DFT results

Formula; Space group; Functional; Atomic volume [Å^3/atom]; lab value
KGeP; P3m1; PET-MAD-S 1.6+D3(BJ) (machine-learned potential); 24.6; -
ordered In0.5Ga0.5S; R3m; rev-vdW-DF2; 24.2; -
BaTiN2; P4/nmm; SevenNet-0 (machine-learned potential); 16.2; -
Ir5In; P-62m; DFT (PBEsol); 15.0; -
intermetallic WAl3; Pm-3m; DFT (r2SCAN); 15.0; -
hexagonal ZrO; -; OFR2; 12.7; ZrO (Fm-3m): volume = 12.33 Å³/atom (diffraction)
Mg2Ni3Si Laves phase; -; DFT (r2SCAN); 12.9; -
magnesium hafnium oxide (Mg2HfO4); C2/m; DFT (r2SCAN); 12.8; -